Task: estimate the DFT-PBE result for Fe2Pt3Ni3 in P4mm.
Answer: unit cell dimension a 3.796 Å and unit cell dimension c 7.307 Å

Task: estimate the DFT-PBE result for TiHfO4 in P2_1/m.
Answer: unit cell dimension a 6.103 Å, lattice parameter b 3.637 Å, unit cell dimension c 6.915 Å, mass per unit volume 6.762 g cm⁻³, mean nearest-neighbour distance 1.911 Å and conventional unit cell angle β 111.7 deg
When TiHfO4 (Pbcn) is measured, the density is 7.21 g/cm³.

Q: What does DFT-PBE give for NbGe2 in P6_222?
A: The unit cell dimension a is 5.005 Å, the unit cell dimension c is 6.822 Å, the mass per unit volume is 8.017 g cm⁻³, the mean nearest-neighbour distance is 2.689 Å and the shortest nearest-neighbor distance is 2.683 Å.
Measurements on it find a = 4.967, c = 6.784 Å (CrSi2 type) and a density of 8.295 g/cm³ (CrSi2 type, X-ray density).

Task: estimate the DFT (r2SCAN) result for a Ti dopant on a Nb site (site 4 of 4) in Nb6AsP5 in C2 (1 in 30).
Answer: unit cell dimension a 4.744 Å, lattice parameter b 11.54 Å, unit cell dimension c 7.494 Å, average bond length at the dopant site (6 nearest neighbors) 2.530 Å and atomic volume change ΔΩ/Ω0 -0.125 %

Q: What does DFT-PBEsol give for a N dopant on an O site (site 3 of 5) in Li2H2SeO5 in P2_1 (10% N)?
A: The unit cell dimension a is 5.605 Å, the lattice parameter b is 4.996 Å, the unit cell dimension c is 8.571 Å, the avg. dopant–NN distance is 1.738 Å and the atomic volume change ΔΩ/Ω0 is 2.022 %.

Task: estimate the DFT-PBE result for Hf2ZrTiO8 in Pm.
Answer: unit cell dimension a 6.368 Å, lattice parameter b 3.971 Å and unit cell dimension c 9.518 Å

Task: estimate the DFT-PBE result for AgAu in R-3m.
Answer: unit cell dimension a 2.950 Å, unit cell dimension c 14.31 Å, mass per unit volume 14.08 g cm⁻³, mean nearest-neighbour distance 2.930 Å and shortest nearest-neighbor distance 2.930 Å

Task: estimate the DFT-PBE result for ZnHgS2 in R3m.
Answer: unit cell dimension a 4.026 Å, unit cell dimension c 20.00 Å, mass per unit volume 5.859 g cm⁻³, mean nearest-neighbour distance 2.416 Å and shortest nearest-neighbor distance 2.339 Å

Task: estimate the DFT (LDA) result for a Ga dopant on a Mn site in cubic perovskite MnRbF3 in Pm-3m (1 in 8).
Answer: unit cell dimension a 4.149 Å, average bond length at the dopant site (6 nearest neighbors) 2.160 Å and atomic volume change ΔΩ/Ω0 0.785 %

Task: estimate the DFT-PBEsol result for a Ga dopant on a Si site in orthorhombic NiTiSi in Pnma (12.5% Ga).
Answer: unit cell dimension a 6.106 Å, lattice parameter b 3.636 Å, unit cell dimension c 6.980 Å, average bond length at the dopant site (9 nearest neighbors) 2.504 Å and atomic volume change ΔΩ/Ω0 0.875 %

Q: What does DFT-PBEsol give for AlInCu2O4 in P-6m2?
A: The unit cell dimension a is 3.069 Å and the unit cell dimension c is 23.07 Å.

Q: What does DFT-PBEsol give for Te substituting for Br in SbSeBr in Pnma (1 in 8)?
A: The unit cell dimension a is 8.142 Å, the lattice parameter b is 3.983 Å, the unit cell dimension c is 10.46 Å, the average bond length at the dopant site (2 nearest neighbors) is 2.992 Å and the atomic volume change ΔΩ/Ω0 is -0.167 %.

Task: estimate the DFT-PBE result for Ni2GeSi in Pmn2_1.
Answer: unit cell dimension a 3.393 Å, lattice parameter b 5.331 Å, unit cell dimension c 5.737 Å, mass per unit volume 6.979 g cm⁻³, mean nearest-neighbour distance 2.322 Å and shortest nearest-neighbor distance 2.279 Å

Task: estimate the DFT-PBEsol result for an In dopant on a Mn site in MnK6O4 in P6_3mc (1 in 4).
Answer: unit cell dimension a 8.619 Å, unit cell dimension c 6.529 Å, average bond length at the dopant site (4 nearest neighbors) 2.100 Å and atomic volume change ΔΩ/Ω0 3.096 %

Task: estimate the DFT (r2SCAN) result for Mn substituting for Si in Ge3Si in P-1 (1 in 8).
Answer: unit cell dimension a 3.995 Å, lattice parameter b 6.885 Å, unit cell dimension c 6.867 Å, average bond length at the dopant site (4 nearest neighbors) 2.439 Å and atomic volume change ΔΩ/Ω0 0.704 %

Q: What does DFT-PBE give for TiO2 in C222_1?
A: The unit cell dimension a is 5.938 Å, the lattice parameter b is 10.29 Å and the unit cell dimension c is 9.683 Å.

Task: estimate the DFT-PBEsol result for a P dopant on an As site in MoAs in P6_3/mmc (25% P).
Answer: unit cell dimension a 3.276 Å, unit cell dimension c 13.26 Å, average bond length at the dopant site (6 nearest neighbors) 2.443 Å and atomic volume change ΔΩ/Ω0 -2.844 %

Task: estimate the r2SCAN+D3(BJ) result for W4Se7S in R3m.
Answer: unit cell dimension a 6.568 Å, unit cell dimension c 19.53 Å, mass per unit volume 9.011 g cm⁻³, mean nearest-neighbour distance 2.487 Å and mean spacing of neighbouring layers 6.511 Å

Task: estimate the DFT-PBE result for ZrO2 in Pca21.
Answer: unit cell dimension a 5.324 Å, lattice parameter b 5.098 Å, unit cell dimension c 5.128 Å, mass per unit volume 5.880 g cm⁻³, mean nearest-neighbour distance 2.076 Å and shortest nearest-neighbor distance 2.045 Å
In experiments on ZrO2 (Pca21), a = 5.26, b = 5.068, c = 5.077 Å (diffraction, on the paper's own axes). In experiments on ZrO2 (phase not stated), the density is 6.1 g/cm³ (structural zirconia ceramic).

Q: What does DFT-PBEsol give for In3P2As in I-4m2?
A: The unit cell dimension a is 4.210 Å and the unit cell dimension c is 17.81 Å.

Task: estimate the DFT (r2SCAN) result for a Sn dopant on a Ga site in ZnGaInO4 in R3m (1 in 4).
Answer: unit cell dimension a 3.357 Å, unit cell dimension c 25.99 Å, average bond length at the dopant site (5 nearest neighbors) 2.031 Å and atomic volume change ΔΩ/Ω0 3.711 %

Q: What does DFT-PBE give for a Ni dopant on a vanadium site in VNbN2 in Pmm2 (1 in 8)?
A: The unit cell dimension a is 2.774 Å, the lattice parameter b is 2.879 Å, the unit cell dimension c is 4.943 Å, the average bond length at the dopant site (6 nearest neighbors) is 2.241 Å and the atomic volume change ΔΩ/Ω0 is 0.395 %.

Q: What does DFT-PBE give for Zr3CN2 in P-3m1?
A: The unit cell dimension a is 3.281 Å, the unit cell dimension c is 8.024 Å, the mass per unit volume is 6.962 g cm⁻³, the mean nearest-neighbour distance is 2.302 Å and the shortest nearest-neighbor distance is 2.293 Å.

Task: estimate the DFT-PBE result for Al substituting for Sn in CaB2SnO6 in R-3 (1 in 4).
Answer: unit cell dimension a 4.881 Å, unit cell dimension c 16.27 Å, average bond length at the dopant site (6 nearest neighbors) 1.957 Å and atomic volume change ΔΩ/Ω0 -2.035 %

Task: estimate the rev-vdW-DF2 result for an As dopant on a S site (site 1 of 3) in Mo4S3Te5 in Pm (1 in 6).
Answer: unit cell dimension a 5.859 Å, lattice parameter b 3.422 Å, unit cell dimension c 13.67 Å, average bond length at the dopant site (3 nearest neighbors) 2.558 Å and atomic volume change ΔΩ/Ω0 -0.367 %

Task: estimate the PBE+D3(BJ) result for YOI in P4/nmm.
Answer: unit cell dimension a 3.914 Å, unit cell dimension c 9.112 Å, mass per unit volume 5.515 g cm⁻³, mean nearest-neighbour distance 2.612 Å and mean spacing of neighbouring layers 9.112 Å
As measured, it has a = 3.92 Å.

Task: estimate the DFT (r2SCAN) result for an O dopant on a N site (site 5 of 5) in W2Ta4CN5 in Pm (1 in 10).
Answer: unit cell dimension a 5.268 Å, lattice parameter b 2.916 Å, unit cell dimension c 8.891 Å, average bond length at the dopant site (5 nearest neighbors) 2.207 Å and atomic volume change ΔΩ/Ω0 0.392 %

Task: estimate the DFT-PBE result for an Al dopant on a Si site (next to 3 Li and 4 Si) in ZnLi2Si3 in Cm (1 in 12).
Answer: unit cell dimension a 7.053 Å, lattice parameter b 4.076 Å, unit cell dimension c 6.619 Å, average bond length at the dopant site (7 nearest neighbors) 2.636 Å and atomic volume change ΔΩ/Ω0 1.276 %

Task: estimate the DFT-PBEsol result for Al2Ga4P5As in Cm.
Answer: unit cell dimension a 14.39 Å, lattice parameter b 3.868 Å, unit cell dimension c 9.241 Å and conventional unit cell angle β 105.9 deg

Q: What does DFT-PBEsol give for A15 Mo3Si?
A: The unit cell dimension a is 4.863 Å.
Experiment gives it a = 4.89 Å.

Q: What does DFT-PBE give for Ni5Pt3Si8 in Pm?
A: The unit cell dimension a is 5.333 Å, the lattice parameter b is 3.473 Å and the unit cell dimension c is 11.63 Å.

Q: What does DFT (r2SCAN) give for a Zn dopant on a Be site (13-fold site) in Au3Be4Cd in R3 (25% Zn)?
A: The unit cell dimension a is 6.702 Å, the unit cell dimension c is 8.831 Å, the average bond length at the dopant site (13 nearest neighbors) is 2.880 Å and the atomic volume change ΔΩ/Ω0 is 7.552 %.